Computed values

SnSSe [Cm]
functional: HSE06@PBE
calculated band gap: 1.11 eV
measured: SnSSe (alloy, P-3m1): band gap = 1.59 eV (nanostructure, diffuse reflectance)

Ge3Si [R-3m]
functional: HSE03
calculated smallest direct gap: 0.844 eV

CoNi3SiGe3 [Pm]
functional: MACE-MPA-0 (machine-learned potential)
remark: without LO-TO splitting
top optical phonon: 338 cm-1

PdCo2NiSi8 [C2/m]
functional: MACE-MPA-0 (machine-learned potential)
volume: 13.8 Å³/atom

CdZnTe2 [P3m1]
functional: MACE-MPA-0+D3(BJ) (machine-learned potential)
remark: without LO-TO splitting
top optical phonon: 169 cm-1

Fe4Co3Ni [P4/mmm]
functional: EAM (force field)
elastic constant C44: 122.7 GPa

LiAlPI [P6_3mc], +2% biaxial strain in the (0001) plane
functional: PBE+D3
calculated band gap: 0.00 eV

CdNiS2 [R3m]
functional: PBE
density: 4.693 g/cm³
mean distance to the nearest neighbour: 2.318 Å
lattice constant a: 3.877 Å
lattice constant c: 19.18 Å
mean distance from the Ni site to its 4 nearest neighbours: 2.276 Å

MoCl3, sheet
functional: HSE06@PBE
remark: not the ground state
largest spin moment on one atom: 0.772 μB

GeBi3SbTe7 [P3m1], -0.75% biaxial strain in the (0001) plane
functional: HSE06@PBE
calculated smallest direct gap: 0.625 eV

SrMnAsBi [I4/mmm]
functional: PBE
net moment: 0.00 μB/atom

PtGa2 [Fm-3m], on the lattice of PtSn2
functional: PBEsol
bulk modulus: 18 GPa